First-principles data

[MACE-MPA-0 (machine-learned potential)] orthorhombic calcium peroxide (CaO₂) (Immm) (remark: without LO-TO splitting): top zone-centre optical mode = 807 1/cm
[r²SCAN] orthorhombic AlZr (Pnma): total EPC strength λ = 0.409, electron MFP at 300 K = 5.264 nm
[MACE-MPA-0 (machine-learned potential)] Ti3MoCN (Imm2): volume = 12.9 Å^3/atom
[MACE-MPA-0+D3(BJ) (machine-learned potential)] trigonal HfS₃Se₅Zr₃ (P3m1): volume = 23.5 Å^3/atom
[HSEsol] tetragonal AuTa₂Zn (P4/mmm): stiffness matrix element C13 = 158.2 GPa, stiffness matrix element C33 = 274.1 GPa, stiffness matrix element C44 = 136.6 GPa, νH = 0.312, aggregate compressional wave velocity VP = 4.374 km s⁻¹, shear sound speed (polycrystalline) = 2.287 km s⁻¹
[GW (G₀W₀@r2SCAN)] Cd3Zn4O7 (R3m): calculated bandgap = 0.71 eV
[PET-OMat-S (machine-learned potential)] tetragonal Ge₂HfPd₂ (I4/mmm) (remark: doubtful: the cell is unstable against strain in DFT): stiffness matrix element C11 = 113.2 GPa, stiffness matrix element C12 = 172.9 GPa, stiffness matrix element C13 = 125.7 GPa, stiffness matrix element C33 = 203.5 GPa, stiffness matrix element C44 = 17.47 GPa
[r²SCAN] tetragonal bismuth oxyselenide (Bi₂O₂Se) (I4/mmm): highest zone-center phonon frequency of the computed cell = 513.9 1/cm
[HSE] Cu6SnWSe8 (F-43m): heat of formation = -0.43 eV atom⁻¹
[LDA] hexagonal CaSnZn (P6₃mc), pressurized to 0.5 GPa (remark: without LO-TO splitting): top zone-centre optical mode = 235 1/cm
[DD-RSH-CAM] monoclinic In₂SSe₅Y₂ (Cm), -4.5% axial strain in the [001] direction: calculated smallest valence-to-conduction band gap at the same k-point = 1.479 eV
[GGA-PBEsol] triclinic K₂S₃SeSiSr (P1): volume = 25.8 Å^3/atom
[HSEsol] tetragonal PdRuSi₂ (P4/mmm): DOS near EF (about ±0.2 eV) = 0.258 states/eV per atom, average Fermi velocity = 7.429 10⁵ m/s
[WC] orthorhombic HfMoP₄Ta₂ (Pmm2): DOS near EF (about ±0.2 eV) = 0.237 states/eV per atom
[HSE] Be2ZnCdS4 (Pc), on the lattice of Be2ZnCdSe4: mean NN distance = 2.298 Å, mean bond length between the S site and its 4 nearest neighbours = 2.401 Å
[LDA] ScY2P (R-3m): DOS near EF (about ±0.2 eV) = 1.615 states/eV per atom, average Fermi velocity = 1.627 10⁵ m/s
[HSE] Na2TlNbO4 (I-42m), -3% biaxial strain in the (001) plane, other dimensions held: calculated smallest valence-to-conduction band gap at the same k-point = 4.609 eV
[MACE-MPA-0 (machine-learned potential)] Ag2Au2SnSb (P4mm): frequency of the lowest Γ-point optical mode (negative values denote imaginary frequencies) = 37.29 1/cm
[GGA-PBEsol] tetragonal double perovskite CdO₆Sr₂W, pressurized to 6 GPa (remark: without LO-TO splitting): top zone-centre optical mode = 853 1/cm; vs expt.: CdO6Sr2W (P21/c) at ambient pressure: highest zone-centre phonon = 824 cm⁻¹ (powder, Raman)
[GGA-PBEsol] Sn3PbTe4 (Pm-3m): heat of formation = -0.31 eV atom⁻¹
[GGA-PBEsol] cubic magnesium iron hydride (Mg₂FeH₆) (Fm3̄m), pressurized to 20 GPa: conduction-band effective mass = 0.91 m_e
[r2SCAN+rVV10] tetragonal Mn₂PSiY (I4mm): DOS near EF (about ±0.2 eV) = 0.316 states/eV per atom, spin polarization near EF = 6.68 %, maximum site-projected spin moment = 2.231 μ_B
[r²SCAN] rhombohedral Cd₃HgSTe₃ (R3m) (remark: doubtful): c-axis phonon thermal conductivity κph at T = 300 K = 1.055 W/mK
[GGA-PBEsol] χ-Co₃W, -3% axial strain in the [0001] direction: volume = 11.0 Å^3/atom; vs expt.: unstrained Co3W (P63/mmc): volume = 11.69 Å³/atom (diffraction)